First-principles data

Q: What does r²SCAN give for trigonal Ti4FeAl2O (space group P-3m1, no. 164)?
A: The calculated E_g is 0.00 eV.

Experimentally, SnS (alpha-SnS, orthorhombic Pnma) has a band gap of 1.05 eV.
Q: What does v2-sregTM give for SnS (space group Imm2)?
A: The calculated E_g is 0.00 eV.